Computed values

| Compound | Space group | System | Theory | Remark | Result | observed |
|---|---|---|---|---|---|---|
| CsBe4As2P | #12 | - | SevenNet-0 (machine-learned potential) | - | volume 18 Å³ per atom | - |
| nitronium nitrate (nitrogen pentoxide) | #194 | - | SOGGA11 | doubtful | mean electron effective mass 8.94 electron masses | - |
| Ti4MoWNi2 | P4/mmm | - | OFR2 | - | formation energy -0.2 eV per atom | - |
| SrPbMgH6 | #156 | same cell size and shape as BaSrMgH6 | PET-MAD-S 1.6 (machine-learned potential) | - | shear modulus (Hill average) 11.18 GPa; Young's modulus (Hill average) 29.08 GPa; elastic constant C11 48.99 GPa; elastic constant C12 18.52 GPa; elastic constant C13 10.11 GPa; elastic constant C33 44.53 GPa | - |
| Cu3NiAl6 | Amm2 | - | GGA-PBEsol | - | density 5.068 g/cm³; mean distance to the nearest neighbour 2.556 Å; lattice constant a 3.890 Å; lattice constant b 3.893 Å; lattice constant c 17.79 Å; mean distance from the Cu site to its 14 nearest neighbours 2.775 Å | - |
| Ti4O5 | #87 | [001] axis strained uniaxially by +1% | PET-OMAD-S (machine-learned potential) | - | energy relative to the unstrained cell 1.335 meV/atom; uniaxial stress, positive in tension 4.308 GPa | - |
| ordered Cd0.25Zn0.5Hg0.25Se0.75Te0.25 | #9 | - | PET-OMat-S (machine-learned potential) | - | transverse speed of sound in a polycrystal 1.779 km/s; elastic Debye temperature 194.4 K | - |
| Ca2SbH | #129 | - | LMBJ | - | mean electron effective mass 0.59 electron masses | - |
| NaHgSe | #12 | - | WC | - | formation energy -0.6 eV per atom | - |
| Mg2SnSe4 | #121 | - | BLYP+D3(BJ) | - | lowest optical phonon at the zone centre (negative if imaginary) 80.60 cm⁻¹ | - |
| Sc2Co2Ge3 | #63 | - | HSE | - | density of states within about 0.4 eV of the Fermi level 0.341 states/eV per atom | - |
| HFeOSe | #6 | - | PET-OMat-S (machine-learned potential) | doubtful: it relaxed to a cell whose proportions differ from the given one's by over 8% | bulk modulus 26 GPa | - |
| C2HgN2O2 | Cmce | - | mBEEF | - | calculated smallest direct gap 4.153 eV | optical gap = 4.4 eV (optical measurement) |
| LiMgIr4Sn4 | #25 | (001) in-plane biaxial strain of +1.5% | GGA-PBEsol | doubtful | energy relative to the unstrained cell 4.240 meV/atom | - |
| Tl2LiTiCl6 | P-3m1 | - | SevenNet-0 (machine-learned potential) | - | formation energy -1.5 eV per atom | - |
| C2H6Br5SeTa | #36 | +1.6% equibiaxial strain in (100), other strain components zero | r2SCAN+D3(BJ) | doubtful | mean electron effective mass 4.12 electron masses | - |